Hf4TiNbN6 (space group P3m1, trigonal), strained +5.4% in shear between [0001] and [1-100] by LAK -> D(E) averaged from about 0.4 eV below to about 0.4 eV above E_F 0.325 states/eV per atom
CaCdCu4O6 (space group Pmm2, orthorhombic) by GGA-PBEsol -> D(E) averaged from about 0.4 eV below to about 0.4 eV above E_F 0.290 states/eV per atom
AgCo4MnSe8 (space group F-43m, cubic) by HSE -> D(E) averaged from about 0.4 eV below to about 0.4 eV above E_F 0.191 states/eV per atom, spin polarization near the Fermi level 40.26 %, largest on-site spin moment 4.295 μB
UCo3 (space group R-3m) by r²SCAN-L -> D(E) averaged from about 0.4 eV below to about 0.4 eV above E_F 1.571 states/eV per atom
MgLu2B6 (space group P6/mmm, hexagonal), P6/mmm-ordered, unlike-pair fraction 33% by r²SCAN -> D(E) averaged from about 0.4 eV below to about 0.4 eV above E_F 0.192 states/eV per atom, E − E(P6/mmm order, 67% unlike pairs) 7.764 meV atom⁻¹
Ba5YC6 (space group C2/m), +0.75% uniaxial strain along [010] by optB88-vdW -> D(E) averaged from about 0.4 eV below to about 0.4 eV above E_F 1.100 states/eV per atom
Au2SnBi (space group Cm, monoclinic) by DFT-LDA (remark: doubtful) -> D(E) averaged from about 0.4 eV below to about 0.4 eV above E_F 0.386 states/eV per atom
PtBr2 (platinum(II) bromide) (space group Pa-3, cubic) by GGA-PBEsol -> D(E) averaged from about 0.4 eV below to about 0.4 eV above E_F 0.489 states/eV per atom
Ru3PtNi2 (space group Pmma, orthorhombic), fixed Fe3PtNi2 cell by rev-vdW-DF2 -> D(E) averaged from about 0.4 eV below to about 0.4 eV above E_F 1.282 states/eV per atom
Ti3Rh5Al4 (space group Pmm2, orthorhombic), fixed Ti3Co5Al4 cell by GGA-PBEsol -> D(E) averaged from about 0.4 eV below to about 0.4 eV above E_F 0.546 states/eV per atom
Mo16AgAu (space group C2/m, monoclinic), fixed Ta16AgAu cell by GGA-PBEsol (remark: doubtful: a control may not isolate what it is meant to, or may not be quite as described) -> D(E) averaged from about 0.4 eV below to about 0.4 eV above E_F 0.972 states/eV per atom
Mn2PdAl3 (space group P4/mmm, tetragonal), (100)-layered antiferromagnetic order by GGA-PBEsol -> D(E) averaged from about 0.4 eV below to about 0.4 eV above E_F 0.607 states/eV per atom, largest on-site spin moment 1.871 μB
Mn3Pt (space group P-4m2, tetragonal) by MS-B86bl -> D(E) averaged from about 0.4 eV below to about 0.4 eV above E_F 0.732 states/eV per atom, largest on-site spin moment 3.290 μB [measured: Mn3Pt (cubic, Pm-3m): ordered moment 3 μB (for Mn, 77 K)]
NiTa2H12 (space group P-1) by r²SCAN -> D(E) averaged from about 0.4 eV below to about 0.4 eV above E_F 0.161 states/eV per atom
AgSn2Sb (space group P2/m, monoclinic), P2/m-ordered, unlike-pair fraction 67% by r²SCAN (remark: doubtful) -> D(E) averaged from about 0.4 eV below to about 0.4 eV above E_F 0.516 states/eV per atom, E − E(R-3m ordering) 67.78 meV atom⁻¹
Cd3InTa2Pd18 (space group I4mm, tetragonal) by HSE -> D(E) averaged from about 0.4 eV below to about 0.4 eV above E_F 0.338 states/eV per atom
ScFe6Ge4 (space group R-3m, rhombohedral), all spins aligned parallel by r²SCAN -> D(E) averaged from about 0.4 eV below to about 0.4 eV above E_F 0.490 states/eV per atom, spin polarization near the Fermi level -21.34 %, largest on-site spin moment 2.763 μB
CaV4O10 (space group Pmm2, orthorhombic), spin-polarized, FM by GGA-PBEsol -> D(E) averaged from about 0.4 eV below to about 0.4 eV above E_F 0.269 states/eV per atom, spin polarization near the Fermi level 77.10 %, largest on-site spin moment 0.650 μB
CoPt3 (space group C2/m), spins parallel by GGA-PBEsol -> D(E) averaged from about 0.4 eV below to about 0.4 eV above E_F 1.228 states/eV per atom, spin polarization near the Fermi level -32.51 %, largest on-site spin moment 1.975 μB [measured: CoPt3 (Pm-3m): ordered moment 1.64 μB (for Co, polarized neutron diffraction)]
TaMo3S8 (space group Imm2, orthorhombic) by GFN1-xTB (tight binding) -> D(E) averaged from about 0.4 eV below to about 0.4 eV above E_F 0.380 states/eV per atom
Pt2NiZn (space group I4/mmm, tetragonal), spin-polarized, FM by AM05 -> D(E) averaged from about 0.4 eV below to about 0.4 eV above E_F 0.968 states/eV per atom, spin polarization near the Fermi level -38.44 %, largest on-site spin moment 0.663 μB
Au3Ag4Cu2Sb3 (space group P3m1, trigonal) by HSE (remark: doubtful) -> D(E) averaged from about 0.4 eV below to about 0.4 eV above E_F 0.276 states/eV per atom
Fe8Co4SiGe3 (space group P-43m) by AM05 -> D(E) averaged from about 0.4 eV below to about 0.4 eV above E_F 0.702 states/eV per atom, spin polarization near the Fermi level -7.16 %, largest on-site spin moment 2.688 μB
Ba3CaTa4Ir4 (space group I4mm), +0.8% uniaxial strain along [100] by GGA-PBEsol -> D(E) averaged from about 0.4 eV below to about 0.4 eV above E_F 0.841 states/eV per atom, strain energy per atom 0.597 meV atom⁻¹, uniaxial normal stress (compression negative) 0.879 GPa
Cd6S2SeTe3 (space group C2/m, monoclinic) by revTPSS -> D(E) averaged from about 0.4 eV below to about 0.4 eV above E_F 0.249 states/eV per atom
VCo4Ga3 (space group Cmmm, orthorhombic), Cmmm-ordered, unlike-pair fraction 42% by GGA-PBEsol -> D(E) averaged from about 0.4 eV below to about 0.4 eV above E_F 0.693 states/eV per atom, spin polarization near the Fermi level 25.22 %, largest on-site spin moment 0.614 μB, E − E(I4/mmm ordering) 12.62 meV atom⁻¹
InGa5AsBi5 (space group P3m1, trigonal) by TASK -> D(E) averaged from about 0.4 eV below to about 0.4 eV above E_F 0.042 states/eV per atom
Fe2CoMn3 (space group P2/m) by BLYP -> D(E) averaged from about 0.4 eV below to about 0.4 eV above E_F 1.291 states/eV per atom, largest on-site spin moment 1.211 μB
Sb2As2Te3 (space group Pm, monoclinic), at p = 3 GPa by OFR2 -> D(E) averaged from about 0.4 eV below to about 0.4 eV above E_F 0.190 states/eV per atom
Ag2FeCuP2O8 (space group P-4, tetragonal), fixed Ag2FeCuAs2O8 cell by AM05 -> D(E) averaged from about 0.4 eV below to about 0.4 eV above E_F 0.267 states/eV per atom, spin polarization near the Fermi level -81.67 %, largest on-site spin moment 3.713 μB
FeGa4Al (space group I4/mcm), +3% uniaxial strain along [110] by WC -> D(E) averaged from about 0.4 eV below to about 0.4 eV above E_F 0.596 states/eV per atom, spin polarization near the Fermi level -15.76 %, largest on-site spin moment 0.467 μB
In3Al5N7P (space group P3m1, trigonal) by HSE -> D(E) averaged from about 0.4 eV below to about 0.4 eV above E_F 0.091 states/eV per atom